Crystal  Symmetry  Case  Functional  Result  experimental value
AuCl$_{3}$  P2$_{1}$/c  (001) biaxial strain, ε = -0.5%  HSE06+D3  cell parameter a 6.677 Å; b 11.20 Å; c 6.697 Å; ρ 4.440 g/cc; average nearest-neighbor distance ⟨d$_{NN}$⟩ 2.267 Å; smallest first-neighbour distance of gold 2.241 Å  AuCl3 (P21/c): a = 6.57, b = 11.04, c = 6.44 Å (X-ray cell quoted from Acta Cryst. 11, on the paper's own axes); unstrained AuCl3 (P21/c): density = 4.67 g/cm³
Co$_{2}$NiCu$_{2}$  R$\bar{3}$m  -  PBEsol  cell parameter a 2.465 Å; c 30.65 Å; ρ 9.376 g/cc; average nearest-neighbor distance ⟨d$_{NN}$⟩ 2.450 Å  -
tetragonal TlInTe2  I4/mcm  -  r2SCAN  cell parameter a 8.658 Å; c 7.281 Å; ρ 6.991 g/cc; average nearest-neighbor distance ⟨d$_{NN}$⟩ 3.035 Å; smallest first-neighbour distance of tellurium 2.833 Å; longest Te bond length in the first coordination shell 2.833 Å  a = 8.478, c = 7.186 Å (diffraction)
Ga4Fe4N  I4/mmm  -  PBEsol  cell parameter a 5.889 Å; c 6.133 Å; ρ 8.062 g/cc; average nearest-neighbor distance ⟨d$_{NN}$⟩ 2.097 Å  -
Cd$_{2}$SnHg$_{3}$Te$_{6}$  Cm  at a pressure of 2 GPa  r2SCAN  cell parameter a 14.23 Å; b 4.280 Å; c 12.14 Å; ρ 8.512 g/cc; average nearest-neighbor distance ⟨d$_{NN}$⟩ 2.986 Å; smallest first-neighbour distance of tin 2.998 Å  -
BaAu  Pnma  -  r2SCAN  cell parameter a 8.355 Å; b 4.992 Å; c 6.410 Å; ρ 8.304 g/cc; average nearest-neighbor distance ⟨d$_{NN}$⟩ 3.263 Å; smallest first-neighbour distance of barium 3.399 Å  a = 8.331, b = 4.931, c = 6.393 Å (diffraction, on the paper's own axes)
BeZn$_{3}$SeTe$_{3}$  Amm2  -  PBEsol  cell parameter a 4.135 Å; b 8.270 Å; c 11.71 Å; ρ 5.534 g/cc; average nearest-neighbor distance ⟨d$_{NN}$⟩ 2.444 Å  -
beta-MoB  Cmcm  ε_[010] = -1.6%, uniaxial  r2SCAN  cell parameter a 3.161 Å; b 8.360 Å; c 3.097 Å; ρ 8.666 g/cc; average nearest-neighbor distance ⟨d$_{NN}$⟩ 2.085 Å; smallest first-neighbour distance of boron 1.849 Å  MoB (Cmcm): a = 3.142, b = 8.496, c = 3.072 Å (on the paper's own axes); unstrained MoB (β, Cmcm): density = 8.4 g/cm³